Computed values

Formula; Space group; measured; Theory; Result
Nb; Im-3m; volume = 18.56 Å³/atom (diffraction); AM05; cell volume per atom 17.5 Å3/atom
BaGa2Si2O8; C2/c; BaGa2Si2O8 (phase not stated): static permittivity = 7.6 (ceramic, at microwave frequency); r2SCAN0; low-frequency dielectric constant 7.5
TbMnO3; Pnma; a = 5.838 Å (295 K, neutron diffraction, on the paper's own axes); DFT-PBE; "cell parameter a 5.944 Å; b-axis length 7.369 Å; length of lattice vector c 5.297 Å"
calcium acetylide; I4/mmm, #139; formation enthalpy = -59.8 kJ/mol, or -0.207 eV/atom (C11, 298 K); r2SCAN+D3; formation energy -0.14 eV atom⁻¹